Within GGA-PBEsol, VTaO5 (P2/m, no. 10) (at 15 GPa) is found to have a volume of 10.7 Å³ per atom. In experiments on VTaO5 (Pnma) at ambient pressure, the volume is 16.19 Å³/atom (diffraction). Within GGA-PBEsol, LiAsO3 (R-3c) (remark: doubtful) is found to have a hole mass (harmonic mean over directions) of 1.358 m_e. In5GaN6 (P3m1, no. 156) (-1.2% uniaxial strain along [0001]) was studied in GGA-PBEsol, where its energy relative to the unstrained cell equals 1.379 meV/atom and its uniaxial stress, positive in tension equals -2.338 GPa. Within GGA-PBE, Pd3CoSe2Te2 (P3m1) (+1.2% biaxial strain in the (0001) plane) is found to have a volume of 19.6 Å³ per atom. An atomically thin sheet of HfO2 (hafnium oxide) was studied in GGA-PBE, where its mean electron mass equals 1.51 electron masses. hexagonal CsMgCl3 (P63/mmc) was studied in GGA-PBE, where its volume equals 30.0 Å³ per atom. Ge7SeTe6 (R3) (-1.2% biaxial strain in the (0001) plane) was studied in PET-MAD-S 1.6 (machine-learned potential), where its energy relative to the unstrained cell equals 1.634 meV/atom and its mean in-plane stress, positive in tension equals -0.787 GPa. Within MACE-MPA-0 (machine-learned potential), corundum-type titanium(III) oxide (R-3c, no. 167) is found to have a volume of 10.6 Å³ per atom. Measurements on it find a volume of 10.53 Å³/atom (diffraction). CuSe (copper(II) selenide) (P4/nmm, no. 129) was studied in r2SCAN+D4 (remark: doubtful: it includes the strain energy of another functional's geometry), where its energy relative to the P63/mmc structure equals 51.64 meV/atom. AlCdY3S7 (P6_3, no. 173) (+0.75% biaxial strain in the (0001) plane) was studied in GGA-PBEsol (remark: doubtful), where its hole mass (harmonic mean over directions) equals 0.940 m_e. Within PET-MAD-S 1.6 (machine-learned potential), RbH (rubidium hydride) (P6_3/mmc, no. 194) (remark: without LO-TO splitting) is found to have a top optical phonon of 538 cm⁻¹. Al2B3N3P2 (Cm) (at 5 GPa) was studied in WC, where its computed band gap equals 0.67 eV. Within WC, NiSi2 (nickel disilicide) (Fm-3m, no. 225) is found to have a density of states at the Fermi level of 0.294 states/eV per atom and a mean Fermi velocity of 6.682 10⁵ m/s. rocksalt sodium bromide (Fm-3m, no. 225) was studied in HSE06, where its computed smallest direct gap equals 5.275 eV. Measurements on it find an optical gap of 6.7 eV (lowest absorption peak). Within GW (G0W0@PBE), Cd3S2Se (P3m1, no. 156) (-3% biaxial strain in the (0001) plane) is found to have a computed band gap of 1.17 eV. GeSi2N4 (Pm, no. 6) (-1% biaxial strain in the (100) plane) was studied in GGA-PBEsol, where its computed band gap equals 3.66 eV.